Compound & Space group & System & expt. & Theory & Result \\
\hline
tantalum & No. 229 & - & a = 3.31 Å (bcc), density 16.6 g/cm³ (bulk) & GGA-PBEsol & cell parameter a 3.282 Å; ρ 16.99 g/cm³; mean NN distance 2.843 Å \\
Ga$_{2}$AlP$_{3}$ & No. 119 & - & - & GGA-PBEsol & cell parameter a 3.853 Å; lattice constant c 16.34 Å; ρ 3.550 g/cm³; mean NN distance 2.358 Å \\
CrB-type calcium monosilicide & - & +1.6% biaxial strain in the (001) plane & CaSi (Cmcm): a = 4.59, b = 10.795, c = 3.91 Å (diffraction, on the paper's own axes); unstrained CaSi (Cmcm): density 2.386 g/cm³ (X-ray) & GGA-PBEsol & cell parameter a 4.546 Å; lattice parameter b 10.82 Å; lattice constant c 3.837 Å; ρ 2.398 g/cm³; mean NN distance 2.750 Å; smallest first-neighbour distance of calcium 3.070 Å \\
fcc palladium & - & - & a = 3.887 Å (polycrystal, energy dispersive XRD), density 12 g/cm³ (at STP) & GGA-PBEsol & cell parameter a 3.880 Å; ρ 12.10 g/cm³; mean NN distance 2.744 Å; mean Pd–neighbor distance (12 nearest neighbors) 2.744 Å \\